Computed values

Q: What does DFT-r2SCAN give for a (2 0 -1)-oriented surface of Zn3Al2Te6 (zinc aluminum telluride) (C2)?
A: The surface energy is 0.32 J/m².

Experimentally, Ag4SiO4 (P42/n) has a volume of 14.75 Å³/atom (diffraction).
Q: What does HSEsol give for Ag4SiO4 (P42/n)?
A: The volume is 14.4 Å³ per atom.

Task: estimate the the Bethe-Salpeter equation for an X-ray absorption spectrum (on r2SCAN's bands) result for delafossite CuSmO2.
Answer: cross-section at the first peak of the O K edge by the Bethe-Salpeter equation 2.13 Mb

Task: estimate the DFT-r2SCAN result for AgNpSe2 (P21/c).
Answer: shear modulus 23 GPa and Young's modulus 62 GPa